Task: estimate the r2SCAN result for Au3Ag4In5 (Cm) ((010)-plane biaxial strain: -2.25%) (remark: doubtful).
Answer: energy relative to the unstrained cell 9.620 meV/atom

Q: What does PET-MAD-S 1.6 (machine-learned potential) give for Ca2PF (P-3m1)?
A: The volume is 22.5 Å³/atom.

Task: estimate the LDA result for K3Ca2Cl7 (I4/mmm).
Answer: mean electron effective mass 0.43 m_e

Q: What does r2SCAN give for Cr4ZnSiC2 (P-6m2) ((0001)-plane biaxial strain: +0.8%)?
A: The density of states within about 0.2 eV of the Fermi level is 0.594 states/eV per atom.

Task: estimate the PBE0@PBE result for potassium metaarsenite (Pbcm) ((100)-plane biaxial strain: -1%).
Answer: calculated band gap 5.74 eV

Q: What does HSE06@PBE give for Cs6OBr4 (R-3c)?
A: The calculated smallest direct gap is 3.307 eV.

Task: estimate the PBE result for HfZr4C2P3 (R-3m).
Answer: density 6.792 g/cm³, mean distance to the nearest neighbour 2.472 Å, lattice constant a 3.522 Å, lattice constant c 45.08 Å and mean distance from the P site to its 6 nearest neighbours 2.630 Å

Task: estimate the r2SCAN result for Ge2STe (Cm).
Answer: hole mass (harmonic mean over directions) 0.325 m_e

Task: estimate the r2SCAN result for K3Sb (P63/mmc) (at 1 GPa) (remark: doubtful).
Answer: hole mass (harmonic mean over directions) 1.449 m_e

Q: What does PBE+D3(BJ) give for zinc tin nitride (P3m1)?
A: The volume is 13.6 Å³/atom.

Q: What does PBEsol give for CuInSn2O6 (Pmm2)?
A: The net magnetic moment is 0.02 μB/atom.

Task: estimate the LDA result for Cd4HgSe5 (I-4m2) ((100)-plane biaxial strain: +3%).
Answer: energy relative to the unstrained cell 12.48 meV/atom and mean in-plane stress, positive in tension 2.373 GPa

Q: What does SevenNet-l3i5+D3(BJ) (machine-learned potential) give for Sc2InAlO6 (P-6m2)?
A: The shear modulus (Hill average) is 64.89 GPa, the Young's modulus (Hill average) is 173.2 GPa, the elastic constant C11 is 269.6 GPa, the elastic constant C12 is 171.6 GPa, the elastic constant C13 is 116.1 GPa and the elastic constant C33 is 241.7 GPa.

Experiment gives NaCl (Fm-3m) a highest zone-centre phonon of 164 cm⁻¹ (film, far-infrared transmission).
Task: estimate the PBEsol result for rock-salt NaCl (uniaxially strained by -1.5% along [111]) (remark: without LO-TO splitting).
Answer: highest zone-center phonon frequency 174 cm-1

Task: estimate the PBE result for AuBS2 (I-42d).
Answer: volume 16.3 Å³/atom

Experimentally, Ge (Fd-3m) at ambient pressure has a volume of 22.63 Å³/atom (diffraction).
Q: What does Tersoff (force field) give for germanium (Ia-3) (external pressure of 1 GPa)?
A: The volume is 20.7 Å³/atom.

Task: estimate the HSE06@PBE result for Pb2HfZrO6 (P4mm) ((110)-plane biaxial strain: +1.6%).
Answer: calculated band gap 3.22 eV

Q: What does HSE06 give for Ge2HfTiO6 (P4/mmm) (lattice parameters set to Sn2HfTiO6 values)?
A: The calculated smallest direct gap is 2.762 eV.

Task: estimate the HSE06@PBE result for Ga6AlAs6Sb (Cm) ((001)-plane biaxial strain: +0.8%).
Answer: calculated smallest direct gap 0.956 eV

Q: What does PBEsol give for SrTi2B2O7 (R32) (+3% strain along the [11-20] axis, no transverse cell relaxation)?
A: The mean distance to the nearest neighbour is 1.592 Å, the shortest distance from Ti to its first shell of neighbours is 1.820 Å and the longest distance from Ti to its first shell of neighbours is 1.963 Å.

Task: estimate the PBE result for In2Ga3P3As2 (Cm).
Answer: lowest optical phonon at the zone centre (negative if imaginary) 50.73 cm⁻¹

Task: estimate the PW91 result for CsSnClI2 (Pmmm).
Answer: calculated smallest direct gap 1.803 eV

Q: What does PET-OMat-S (machine-learned potential) give for Ti2Ta2Co5Ni (P4mm) (uniaxially strained by -2% along [001])?
A: The energy relative to the unstrained cell is 3.243 meV/atom and the uniaxial stress, positive in tension is -3.809 GPa.

Q: What does r2SCAN give for SrPbTi2O6 (P4/mmm)?
A: The calculated smallest direct gap is 2.431 eV.

Q: What does PBE+D3(BJ) give for NbPt3S6Se2 (P2/m) (external pressure of 4 GPa)?
A: The volume is 17.4 Å³/atom.

Q: What does PBE give for Mg2Zn2SeTe3 (Pmm2) (shear strain of +5.4% between the [001] and [010] directions)?
A: The lowest optical phonon at the zone centre (negative if imaginary) is 47.61 cm⁻¹.

Q: What does PBEsol give for Au5AgSn6 (P-3m1)?
A: The density is 11.10 g/cm³, the mean distance to the nearest neighbour is 2.805 Å, the lattice constant a is 4.334 Å, the lattice constant c is 16.60 Å and the mean distance from the Ag site to its 8 nearest neighbours is 2.852 Å.

Task: estimate the PBEsol result for TaNbO5 (P21/m) (external pressure of 8 GPa).
Answer: volume 13.3 Å³/atom

Task: estimate the PBE result for L21 Co2FeAl.
Answer: volume 11.6 Å³/atom

In experiments on unstrained SrNb2O6 (P21/c), the band gap is 4.18 eV (powder, UV-vis diffuse reflectance absorption edge).
Q: What does PBE give for SrNb2O6 (P4/mmm) (+2.25% biaxial strain in the (001) plane)?
A: The calculated smallest direct gap is 2.174 eV.

Q: What does LDA give for ZrSiGe2 (P3m1)?
A: The density of states within about 0.2 eV of the Fermi level is 0.652 states/eV per atom.

Task: estimate the LAK result for WTaSeTe3 (Pm) (remark: doubtful: it includes the strain energy of another functional's geometry).
Answer: formation energy -0.17 eV/atom